Computed values

Task: estimate the r2SCAN result for trigonal HfVMoN3 (No. 156) (under 4.5 GPa).
Answer: calculated lowest direct band-gap energy E_dir 0.454 eV

Q: What does GLLB-SC give for Ta2O5 (Pmmn) (on the lattice of V2O5)?
A: The calculated lowest direct band-gap energy E_dir is 4.969 eV.
Experimentally, unstrained Ta2O5 (Amm2) has a band gap of 4.0 eV (powder, diffuse reflectance).

Q: What does PBEsol give for rhombohedral Na2TiWO6 (No. 146) (under 6 GPa)?
A: The calculated lowest direct band-gap energy E_dir is 3.792 eV.

Q: What does PBEsol give for a freestanding sheet of BaSn3O4 (at the lattice parameters of PbSn3O4)?
A: The calculated lowest direct band-gap energy E_dir is 1.804 eV.

Q: What does r2SCANh give for ilmenite-type magnesium metagermanate (No. 148)?
A: The calculated lowest direct band-gap energy E_dir is 5.384 eV.
Experimentally, MgGeO3 (Pbca) has an optical gap of 5.68 eV (polycrystal, 295 K, diffuse reflectance).

Task: estimate the HSE06@PBE result for hexagonal AlBN2 (No. 189).
Answer: calculated lowest direct band-gap energy E_dir 4.043 eV

Task: estimate the PBE+D3(BJ) result for cinnabar (HgS) (P3221) (remark: doubtful).
Answer: calculated lowest direct band-gap energy E_dir 1.251 eV
Measurements on it find a band gap of 2.0 eV (hexagonal, 300 K).

Task: estimate the PBE result for rhombohedral MgAl2HfO6 (No. 155).
Answer: calculated lowest direct band-gap energy E_dir 3.704 eV